HSE06+D3 gives COSe in No. 160 a cell volume per atom of 25.6 Å3/atom.
PET-MAD-S 1.6 (machine-learned potential) gives intermetallic CaLaLiIn in No. 216 a cell volume per atom of 28.8 Å3/atom.
PBEsol predicts that intermetallic AuIn2 in No. 225 (+1.5% biaxial strain in the (110) plane) has a cell volume per atom of 23.7 Å3/atom. In the lab, unstrained AuIn2 (Fm-3m) shows a volume of 22.91 Å³/atom (diffraction).
rev-vdW-DF2 gives Ga2InTeSe2 in No. 156 (at 2 GPa) a cell volume per atom of 26.7 Å3/atom.
PET-MAD-S 1.6 (machine-learned potential) gives Pb3Ge2Sn in I-4m2 (-1.5% biaxial strain in the (001) plane) a cell volume per atom of 33.5 Å3/atom.
HSE06 predicts that SrMg2Ti2O7 (strontium magnesium titanium oxide) in No. 8 has a cell volume per atom of 11.1 Å3/atom.
PBEsol gives intermetallic CoNi5 in No. 10 (+1.5% biaxial strain in the (100) plane) a cell volume per atom of 10.6 Å3/atom.
GFN1-xTB (tight binding) gives Pd (-1.5% biaxial strain in the (111) plane) a cell volume per atom of 15.7 Å3/atom. In experiments on unstrained Pd (Fm-3m), the volume is 14.75 Å³/atom (diffraction).
vdW-DF-C09 predicts that intermetallic V2NbCu3 in No. 123 has a cell volume per atom of 13.0 Å3/atom.
PET-OMat-S (machine-learned potential) predicts that HgMnTe2 (mercury manganese telluride) in No. 156 (remark: not the ground state) has a cell volume per atom of 34.2 Å3/atom.
MACE-MPA-0 (machine-learned potential) gives MnFeGe (manganese iron germanide) in No. 59 (at 2 GPa) a cell volume per atom of 13.2 Å3/atom.
LDA predicts that rutile-type PdF2 (remark: doubtful: a missing or small moment may come from starting with too little spin, or none) has a cell volume per atom of 12.7 Å3/atom. When it is measured, the volume is 13.64 Å³/atom (diffraction).